Computed values

r²SCAN gives SrLaN4 [C2] a volume of 14.9 A^3/atom.

r²SCANh predicts that tetragonal ZnMgS2 [P-4m2, No. 115] has a net magnetization of 0.00 Bohr magnetons per atom.

r²SCAN predicts that tetragonal Ga2Ta3Hf(001) [P4/mmm, No. 123] (slab: large) has a H adsorption energy (r2SCAN) of -1.23 eV, a N adsorption energy (r2SCAN) of -4.08 eV and a hydrogen adsorption energy minus nitrogen adsorption energy with the r2SCAN meta-GGA functional of 2.843 eV.

r²SCAN+rVV10 predicts that orthorhombic lithium hydrosulfide(101) [Pcca, No. 54] has a surface energy γ of 0.29 J/m².

r²SCAN predicts that perovskite RuYO3 has a volume of 11.4 A^3/atom.

r²SCAN predicts that Tb2PtAl4Si2 [I4/mmm] has a volume of 18.9 A^3/atom.

r²SCAN predicts that Pd6Zn3In [P21/m] has an average energy of a set of vacancies of 0.82 eV.

revTPSS gives cubic Y4As3 [I-43d, No. 220] a formation energy per atom of -1.41 eV per atom.

r²SCAN gives monoclinic Ba2Mg2P2O11Se [P21/c, No. 14] a net magnetization of 0.00 Bohr magnetons per atom.

r²SCAN predicts that tetragonal Pt4Pd2Er2B [P4/mmm, No. 123] has a bulk modulus B of 176 GPa.

HSE gives Ga2Ca3Si3O12 garnet a computed minimum direct energy gap of 6.44 eV.

a learned potential, on slabs that it relaxed and DFT didn't predicts that ScPtSn [P-62c] has a weighted surface energy ⟨γ⟩ from the Wulff construction (slabs optimised with an ML potential, not with DFT) of 1.57 J/m², a surface area share of the dominant form in the equilibrium morphology (slabs relaxed by ML potential, not DFT) of 59 %, an equilibrium morphology flatness from MLFF-optimised slabs without DFT re-optimisation of 1.18, an elongation of the equilibrium crystal shape from slabs relaxed with a machine-learned potential rather than DFT of 1 and a Wulff shape sphericity (MLIP-relaxed slabs, no DFT relaxation) of 0.95.

HSE predicts that orthorhombic YLaTe3 [Cmcm, No. 63] has a computed VBM–CBM gap of 0.60 eV.

r²SCAN gives orthorhombic BaKPS4 [Pnma, No. 62] a volume of 28.4 A^3/atom. In experiments on it, the volume is 28.05 Å³/atom (diffraction).

r²SCAN gives Sc6O5 [C2/m] a net magnetization of 0.00 Bohr magnetons per atom.

r²SCAN+rVV10, harmonic gives orthorhombic KSO2Br [Pmmn, No. 59] a r2SCAN-calculated lowest optical vibrational frequency at Γ (minus sign for imaginary modes) of -21 cm-1, a max. phonon frequency at q = 0 (r2SCAN, without NAC) of 1208 cm-1, a softest cell-doubling zone-boundary phonon in r2SCAN (imaginary frequencies given as negative) of -18 cm-1, a frequency of the most unstable phonon mode from r2SCAN (negative, or 0 if all modes are stable) of -21 cm-1 and a highest frequency in the r²SCAN phonon dispersion of 1229 cm-1.